First-principles data

crystal & symmetry & case & method & remark & result & expt. \\
\hline
elementary step Si$_{2}$H$_{6}$_ad → 2 SiH$_{3}$_ad on Mo(110) with a F precoverage of 7.1 × 10¹⁴ atoms/cm² & - & 1.12 nm² of surface per periodic cell & harmonic transition-state theory on optB88-vdW//rev-vdW-DF2 & the same calculation in rev-vdW-DF2 missed its lab check on clean surfaces' barriers; the layer rearranges into a higher form than its reference, and a lower one may exist; an adsorbed state may be short-lived; further bonds break past the saddle & common logarithm of the rate constant of the back reaction in s⁻¹ per site, at 300 °C and unit coverages 4.4 & - \\
Sr10Al4Si6O & Immm & r2SCAN structure, axes a < b < c & LAK + Boltzmann transport with a constant mean free path & not checked against measurements & transverse ordinary magnetoresistance Δρ/ρ$_{0}$ (three-axis mean, B × mean free path = 100 T·nm) 1.7 %; transverse ordinary magnetoresistance Δρ/ρ$_{0}$ (three-axis mean, B × mean free path = 1000 T·nm) 92 %; longitudinal orbital magnetoresistance Δρ/ρ at Bℓ = 100 T nm, averaged over three axes 1.0 %; longitudinal orbital magnetoresistance Δρ/ρ at Bℓ = 1000 T nm, averaged over three axes 42 % & - \\
amorphous Ga-Zn oxide (Ga:Zn = 5:1) & - & Ga atom (neighbours O at 1.91, 1.95, 2.03 and 2.16 Å; nearest metal Ga at 2.86 Å; 2.02 Å from the defect) with the most spin in its sphere at an O vacancy (charge +1; the missing O was bonded to 2 Ga and 2 Zn; nearest metals Ga at 2.0 Å, Ga at 2.1 Å, Zn at 2.5 Å, Zn at 2.7 Å and Ga at 3.1 Å) & r2SCAN & not checked against measurements; a learned potential made the glass; this method's Ga and In couplings were 30 to 70% too small in two measured radicals; the isotropic part lacks core polarization; this form is never the stable one in HSE06 & ⁶⁹Ga Fermi-contact hyperfine constant 3895 MHz; smallest-magnitude principal value of the ⁶⁹Ga hyperfine tensor 3845 MHz; ⁶⁹Ga hyperfine principal value (intermediate in magnitude) 3851 MHz; ⁶⁹Ga hyperfine tensor eigenvalue of greatest magnitude 3989 MHz & - \\
dissociative electron capture by gaseous CH$_{2}$SH to give H$_{2}$CS⁻ and atomic hydrogen & - & parent molecule: sulfanylmethyl radical & B2GP-PLYP-D3(BJ)//ωB97X-D3(BJ) & not checked against measurements & thermochemical threshold E$_{th}$(0 K) 1.32 eV & - \\
4H-SiC & - & nitrogen interstitial, ground-state configuration along the migration path & r2SCAN & a rival form or path lies close; not checked against measurements & Ω$_{rel}$ for q = -1 with E$_{F}$ at the valence-band maximum 10.8 Å3; Ω$_{rel}$ for q = -1 with E$_{F}$ at the conduction-band minimum 10.4 Å3 & - \\
Ta$_{2}$AlC & P6$_{3}$/mmc, No. 194 & vacancy-mediated cobalt diffusion, substitutional on the Al site, paired with V_Al & r2SCAN & not checked against measurements; a lower path may be missing; activation energies built on it missed their lab check & migration barrier within the (001) plane 0.86 eV; maximum saddle-point energy of the dopant-moving jumps, with the lowest dopant–vacancy pair as zero 0.86 eV & - \\
low quartz (SiO$_{2}$) & - & aluminum–carbon complex ($\mathrm{Al_{Si}}$–$\mathrm{C_{O}}$), charge +3, C1 symmetry, atom: the defect's C, with 1 O and 1 Si as neighbours & r2SCAN & the structure may be metastable in r2SCAN & Einstein frequency along the stiffest axis (all other atoms fixed) 1812 cm-1; second-highest vibrational wavenumber from the single-atom partial Hessian (all other atoms frozen) 355 cm-1; single-atom vibrational frequency in the softest direction with all other atoms frozen 321 cm-1 & - \\
clean Al(111) & - & surface Al atom (bonded to H and 6 Al; 0.4 Å above the adsorbate-free surface's top heavy atom) beside reacted HCl (split into Cl (on Al) and H (on Al)), coverage 0.91 × 10¹⁴ cm⁻² & r²SCAN on r²SCAN+rVV10 geometries & other products may be lower & Bader atomic charge q(Al) in the electronic ground state 0.89 e; Al Bader charge (core-hole state, incl. hole charge) -0.46 e & - \\
perovskite NdScO$_{3}$ & - & - & HSE06 on r²SCAN+rVV10 geometries & 4f levels left out & theoretical bandgap energy 6.16 eV & NdScO3 (Pnma): optical gap = 5.52 eV (extrapolated as a direct edge, at an unstated temperature, by spectroscopic ellipsometry, on a film) \\
the reaction RuCl4* + AlCl2* → AlCl3* + RuCl3* on Al-terminated RuAl(100) & - & - & harmonic transition-state theory on r²SCAN+rVV10//rev-vdW-DF2 & the same calculation in rev-vdW-DF2 missed its lab check on barriers; the saddle is only one stage's, and another may be higher; DFT didn't follow the whole path & log10 of the forward rate coefficient in s⁻¹ per surface site at 200 °C, for unit coverages of the reactants 7.7; log10 of the forward rate coefficient in s⁻¹ per surface site at 300 °C, for unit coverages of the reactants 8.5; log10 of the forward rate coefficient in s⁻¹ per surface site at 400 °C, for unit coverages of the reactants 9.0 & - \\
electron-impact cracking of HNC gas to CN⁺ + H + 2e⁻ & - & parent molecule: hydrogen isocyanide & r²SCAN-D4//ωB97X-D3(BJ) & - & thermochemical threshold E$_{th}$(0 K) 18.59 eV & - \\
V$_{3}$Ga$_{2}$N & P4$_{1}$32, No. 213 & after r2SCAN structural relaxation & PBEsol + Boltzmann transport with a constant mean free path & the same calculation in r2SCAN missed its lab check; a lower, magnetic state may exist; the mean Hall coefficient's sign depends on the scattering that is assumed & ordinary Hall effect (OHE) coefficient at 295 K (weak field, negative for electrons) 1.02 ×10⁻¹⁰ m³/C & - \\
amorphous In-Ga-Zn-O (In:Ga:Zn = 5:1:6) & - & In atom (bonded to 6 O; 3.06 Å from the defect) at interstitial H (charge -1; as a hydroxyl; nearest metals Zn at 2.3 Å, Zn at 2.4 Å, In at 2.7 Å, In at 2.7 Å and In at 3.1 Å) & LAK on r²SCAN geometries & such values missed their lab check, which had only other elements; a learned potential made the glass; metals trap two of the electrons, and in HSE06 such forms are almost never as stable as charge +1; includes a lasting rearrangement of the glass & C_Q(¹¹⁵In) -198 MHz & - \\
gaseous SbCl5⁺ & - & doublet, cation of: antimony pentachloride & ωB97X-D3(BJ) & - & net Hirshfeld charge on the Sb atom 0.68 e; lowest Hirshfeld partial charge on any Cl atom 0.06 e; most positive chlorine Hirshfeld atomic charge 0.10 e; Hirshfeld spin on Sb 0.00; lowest spin population on an individual chlorine atom from Hirshfeld analysis 0.00; maximum Hirshfeld atomic spin population for Cl 0.98 & - \\
reaction Ru(C6H6)(tmm)* + O* → Ru(C6H6)* + CH2C(CH2)CH2O* on Ru(0001) & - & tmm: trimethylenemethane & optB88-vdW//rev-vdW-DF2 & the same calculation in rev-vdW-DF2 missed its lab check; only an estimate, as no saddle converged & barrier height from the separately adsorbed reactants 0.65 eV & - \\
Zn/Hf co-doped zinc-blende AlN (25% Zn and 25% Hf, as fractions of cation sites) & - & σ = 0, single SQS configuration, Al$_{24}$Zn$_{12}$Hf$_{12}$N$_{48}$ & r²SCAN+rVV10 & - & mean Al charge state from Bader partitioning, positive for electron loss 2.49 e; mean Hf charge state from Bader partitioning, positive for electron loss 2.30 e; mean Zn charge state from Bader partitioning, positive for electron loss 1.07 e; mean N charge state from Bader partitioning, positive for electron loss -2.08 e & - \\
wurtzite CdS & - & antimony dopant on a cadmium site, at the chemical-potential limit giving the lowest formation energy, Δμ(Sb) = 0 eV, Δμ(Cd) = -1.04 eV (elemental references) & r²SCAN+rVV10 with HSE06 band edges & an unsure finite-size correction; not checked against measurements & E$_{f}$(q = +3, E$_{F}$ = E$_{VBM}$) -0.72 eV & - \\
pre-reaction complex of the gas-phase ligand exchange ReCl$_{5}$ + Si$_{2}$H$_{6}$ → ReHCl$_{4}$ + SiH$_{3}$SiH$_{2}$Cl & - & in the S = 1 spin state & ωB97X-V & - & internuclear distance R(Re–Si) of the additional bond between the two reactant fragments 3.31 Å; Re-Si Mayer bond order (extra bond between the reactants) 0.17; total Hirshfeld charge of the reactant 1 fragment -0.11 e; net spin population on the first reactant fragment 2.00 & - \\
amorphous In-Ga-Zn-O (In:Ga:Zn = 1:1:4) & - & In atom (bonded to 5 O; 3.67 Å from the defect) at an O vacancy (charge +2; the missing O was bonded to 1 In and 3 Zn; nearest metals Zn at 2.4 Å, Zn at 2.4 Å, Zn at 2.4 Å, In at 2.6 Å and Zn at 3.1 Å) & LAK on r²SCAN geometries & such values missed their lab check, which had only other elements; a learned potential made the glass; includes a lasting rearrangement of the glass & C_Q(¹¹⁵In) 197 MHz & - \\
wurtzite Al$_{0.67}$Sc$_{0.33}$N co-doped with Mg (8.33% of cation sites) and Ti (8.33% of cation sites) & - & fully relaxed, single Al$_{24}$Sc$_{16}$Ti$_{4}$Mg$_{4}$N$_{48}$ SQS, single domain & PBEsol & the same calculation in r2SCAN+rVV10 missed its lab check; functionals disagree widely & substrate-clamped piezoelectric response d33,f along c 42.89 pm/V & - \\
rutile TiO2 with 2 Sc for Ti and 2 interstitial Li in 8 formula units & - & lowest arrangement found, stress-free, space group C2, the ideal rutile cell's axes a ≤ b, single domain at 0 K and fixed strain & LDA & the same calculation in r2SCAN+rVV10 missed its lab check; the cell is polar, so this may be a frozen ferroelectric's response; undoped rutile TiO2 comes out much too soft & c-axis relative permittivity between −1 and +1 MV/cm 81.5; induced dipole moment per unit volume at 1 MV/cm along +c or −c, whichever is dielectrically stiffer 6.44 μC cm⁻²; energy storage density at 1 MV/cm in the stiffer direction along the c axis 3.11 J/cm³; induced dipole moment per unit volume at 1 MV/cm along +c or −c, whichever is dielectrically softer 7.82 μC cm⁻²; energy storage density at 1 MV/cm in the softer direction along the c axis 4.04 J/cm³ & - \\
zincblende Si$_{0.5}$Ge$_{0.5}$ & - & missing silicon atom, an ordered alloy, charge -3, spin 1/2, about C2v symmetry, nucleus: Ge with 4 Si at 2.41 to 2.43 Å, 4.18 Å from the atom with the most spin, mean of 2 alike & DD-PBE0 on HSE06 geometries & - & net spin within the atom's Voronoi cell 0.028 electrons & - \\
Σ9(221) symmetric [1-10] tilt boundary in face-centered cubic silver & - & - & r2SCAN & this method missed its lab check & excess energy of the grain boundary per unit area 0.464 J/m²; excess volume per unit area 0.30 Å & - \\
initially bare CoSi2(111), ending in a Si-Co-Si trilayer, after adsorbing 12.8 F per nm² & - & simulation cell with a 1.10 nm² cross-section parallel to the surface & r²SCAN+rVV10 & a rebuilt layer, which a real surface needn't reach & mean net atomic charge (Bader) of added F with 1 Si neighbors -0.86 e; mean length of the F-Si bonds formed by added F with Si coordination number 1 1.591 Å & - \\
one Rh atom on free-standing monolayer 1H-MoS2 with one S vacancy in the upper face, at 2% biaxial tension & - & at the transition state for passing through & r²SCAN+rVV10 & - & sheet distortion energy (E$_{dist}$) 4.51 eV & - \\
isolated neutral Li–Hf atom pair & - & unrestricted formalism, lowest electronic state obtained & scalar-relativistic r²SCAN & - & N$_{α}$ − N$_{β}$ at R = 0.125 Å 5; N$_{α}$ − N$_{β}$ at R = 0.15 Å 5; N$_{α}$ − N$_{β}$ at R = 0.2 Å 5; N$_{α}$ − N$_{β}$ at R = 0.25 Å 5; N$_{α}$ − N$_{β}$ at R = 0.3 Å 5; N$_{α}$ − N$_{β}$ at R = 0.35 Å 3 & - \\
Pt & Fm-3m, No. 225 & Ir on Pt's site at the intrinsic stacking fault on (111) & PBEsol on r²SCAN geometries & not checked against measurements & segregation energy at the site closest to the fault plane (negative = bound) 0.025 eV; segregation energy at the lowest-energy site near the fault (negative = bound) -0.019 eV & - \\
gas-phase reaction Pb(OEt)4 → Pb(OEt)3 + OEt & - & - & PBE0-D3(BJ) & - & d(Pb-O) to the leaving ligand in the reactant 2.070 Å; Wiberg-Mayer bond order to the leaving group (total) 0.68; relaxed force constant (1/compliance constant) of the scissile bond 241 N/m; net charge on the dissociating ligand in the undissociated reactant from Bader analysis -0.52 e; ΔE$_{elec}$ for dissociation into unrelaxed fragments 212 kJ/mol & - \\
low-density a-InGaZnO$_{4}$ (ρ = 4.75 g/cm³) & - & In atom (neighbours O at 2.09, 2.18, 2.21, 2.29 and 2.29 Å; nearest metal Ga at 2.96 Å; 1.85 Å from the defect) at an O vacancy (charge +2; the missing O was bonded to 2 In and 1 Ga; nearest metals In at 1.9 Å, In at 2.5 Å, Ga at 2.7 Å, Ga at 3.4 Å and In at 3.8 Å) & r2SCAN & not checked against measurements; a learned potential made the glass; without the cell's charged background, about 0.2 eV higher per unit of positive charge; with the core hole its sign may differ & initial-state In 1s core-level shift (CLS) from the mean In binding energy in the defect-free film 1.25 eV; initial-state ΔBE(In 1s) vs. the same atom without the defect 0.75 eV & - \\
Rh & Fm-3m, No. 225 & Ga on Rh's site at the 1/2⟨110⟩ edge dislocation, 1/2⟨110⟩(111) slip system, dislocation line along ⟨112⟩, one defect every 9.3 Å along the dislocation & PBEsol & - & d$_{NN}$(Ga) in the bulk 2.68 Å; q_Löwdin(Ga), bulk -0.70 e & - \\
bare TiN(100) & - & reaction [C2H5O]* + MoCl5 → Cl* + [C2H5O]MoCl4 at a full inhibitor layer of ethanol (bound by EtOH → C2H5O* + ½ H2; 6.7 per nm²), 1.78 nm² cell & optB88-vdW//r²SCAN+rVV10 & not checked against measurements; from a constrained structure, not a true saddle & transition-state energy relative to the separated reactants 0.62 eV & - \\
amorphous In-Ga-Zn-O (In:Ga:Zn = 4:1:1) & - & O atom (bonded to 2 In and 1 Ga; 3.63 Å from the defect) at an O vacancy holding two H (charge 0; as two H on metals; the missing O was bonded to 4 In; nearest metals In at 2.2 Å, In at 2.2 Å, In at 2.2 Å, In at 2.3 Å and In at 3.7 Å) & HSE06 on r²SCAN geometries & such values missed their lab check; a learned potential made the glass; includes a lasting rearrangement of the glass & ¹⁷O NMR quadrupolar coupling parameter C_Q 5.43 MHz & - \\